{"formula": "La2MgZrSe6", "sg": "Pnnm", "case": "no spin", "xc": "DFT (r2SCAN)", "calculated least direct gap [eV]": 0.21}
{"formula": "Mg3Co4Ge3", "sg": "P4/nmm", "xc": "DFT (r2SCAN)", "density [g/cm³]": 5.91, "energy above competing phases [meV/atom]": 10, "cohesive energy [eV/atom]": 3.75, "states at Fermi level [per eV per atom]": 0.44}
{"formula": "B13O6S9", "sg": "P3", "xc": "hybrid DFT (HSE06)", "calculated least direct gap [eV]": 4.03}
{"formula": "Ta7C", "sg": "C2/m", "xc": "DFT (r2SCAN)", "volume [Å³/atom]": 17}
{"formula": "YMnO2(BO3)", "sg": "C2/m", "xc": "r²SCAN+U", "largest atomic moment [μB]": 2.58, "magnetisation [T]": 0.00, "lead of parallel spins over the best other order [meV per magnetic atom]": -16}
{"formula": "InGa2AlO6", "sg": "R3", "xc": "DFT (r2SCAN)", "energy of formation [eV/atom]": -2.3}
{"formula": "CaCu5-type GdFe5", "sg": "P6/mmm", "xc": "DFT (r2SCAN)", "net moment [μB/atom]": 0.8, "lab value": "saturation moment per atom 0.833 μB (hexagonal)"}
{"formula": "MnGeTe2", "sg": "Pmn21", "xc": "r²SCAN+rVV10", "bulk modulus [GPa]": 21}
{"formula": "Cu2HgO3", "sg": "C2/c", "xc": "DFT (r2SCAN)", "spin polarisation of a current along its best direction [%]": 0.00, "largest altermagnetic splitting [eV]": 0.00, "mean altermagnetic splitting [eV]": 0.000, "lead of the best altermagnetic order over the best other [meV per magnetic atom]": -15.9}
{"formula": "SrY2ZnO5", "sg": "P21/m", "xc": "r²SCAN+rVV10", "calculated least direct gap [eV]": 3.70}
{"formula": "γ-manganese oxyhydroxide", "sg": "P21/c", "xc": "r²SCAN+U", "net moment [μB/atom]": 0.0}
{"formula": "LiMg2Ti4VN8", "sg": "P-4m2", "xc": "DFT (PBEsol)", "energy of formation [eV/atom]": -1.4}
{"formula": "MgHg7Te8", "sg": "R3m", "xc": "r²SCAN+rVV10", "bulk modulus [GPa]": 42}
{"formula": "FeRhO3", "sg": "Pna21", "xc": "r²SCAN+U", "gain of the lowest order found, collinear or not, over the try's own [meV per magnetic atom]": 0.0, "gain of a non-collinear order with the crystal held [meV per magnetic atom]": 0.0, "gain of a non-collinear order over the lowest collinear one [meV per magnetic atom]": 0.0, "gain of a non-coplanar order over the lowest flat or collinear one [meV per magnetic atom]": 0.0, "lead of the lowest order, collinear or not, over parallel spins [meV per magnetic atom]": 115, "magnetisation with spins free to turn [T]": 0.00}
{"formula": "Ta3Fe6GaSn2", "sg": "Immm", "xc": "DFT (r2SCAN)", "net moment [μB/atom]": 0.0}
{"formula": "lithium oxide", "sg": "P-62m", "xc": "the RPA on the volume (on r²SCAN's orbitals)", "volume by the RPA [Å³ per atom]": 7.47, "lab value": "Li2O (Fm-3m): volume 8.26 Å³/atom (diffraction)"}